First-principles data

1. PdCuAuIn (No. 47), P = 4.5 GPa: SevenNet-0 (machine-learned potential) cell volume per atom 16 Å³ per atom
2. La<sub>4</sub>As<sub>2</sub>SbBi (No. 10): PBEsol cell volume per atom 31 Å³ per atom
3. Pt<sub>3</sub>Cu<sub>2</sub> (No. 166), P = 10 GPa: HSE06 cell volume per atom 13 Å³ per atom
4. In5PBi2Sb2 (I-4m2): MACE-MPA-0 (machine-learned potential) cell volume per atom 35 Å³ per atom
5. C<sub>22</sub>H<sub>18</sub>B<sub>2</sub> (No. 14), P = 8 GPa: rVV10 cell volume per atom 7 Å³ per atom [expt.: C22H18B2 (P21/c) at ambient pressure: volume 9.31 Å³/atom (108 K, diffraction)]
6. PdNiAuIn (No. 47): r2SCAN cell volume per atom 16 Å³ per atom
7. ordered LaCuAl<sub>0.5</sub>Ga<sub>2.5</sub> (No. 38): PBEsol cell volume per atom 19 Å³ per atom
8. HgPb3Se2Te2 (R3m): HSE06 cell volume per atom 31 Å³ per atom
9. Ag2CuPS4 (Aem2): HSE06 cell volume per atom 20 Å³ per atom
10. EuMg<sub>5</sub> (No. 191): MACE-MPA-0 (machine-learned potential) cell volume per atom 27 Å³ per atom [expt.: EuMg5 (P63/mmc): volume 28.07 Å³/atom (diffraction)]
11. ordered Cs<sub>1.5</sub>Rb<sub>1.5</sub>Bi (No. 156), -1.6% isotropic strain within the (0001) plane: HSE06 cell volume per atom 54 Å³ per atom
12. VNb<sub>2</sub>Mo<sub>4</sub> (No. 160): HSE06 cell volume per atom 16 Å³ per atom
13. AuZn<sub>3</sub> (No. 25): r2SCAN cell volume per atom 15 Å³ per atom [expt.: AuZn3 (Pm-3n): volume 15.43 Å³/atom (diffraction)]
14. C6H4BBrO2 (C2/c), -2.25% biaxial strain in the (001) plane: PET-OMAD-S+D3(BJ) (machine-learned potential) cell volume per atom 11 Å³ per atom [expt.: unstrained C6H4BBrO2 (C2/c): volume 12.09 Å³/atom (120 K, diffraction)]
15. ordered CaCuP<sub>0.5</sub>As<sub>0.5</sub> (No. 187): LDA cell volume per atom 18 Å³ per atom
16. C<sub>14</sub>H<sub>18</sub>Br<sub>2</sub>At<sub>2</sub>N<sub>2</sub> (No. 2): PBEsol (remark: doubtful: the cell isn't fully relaxed) cell volume per atom 13 Å³ per atom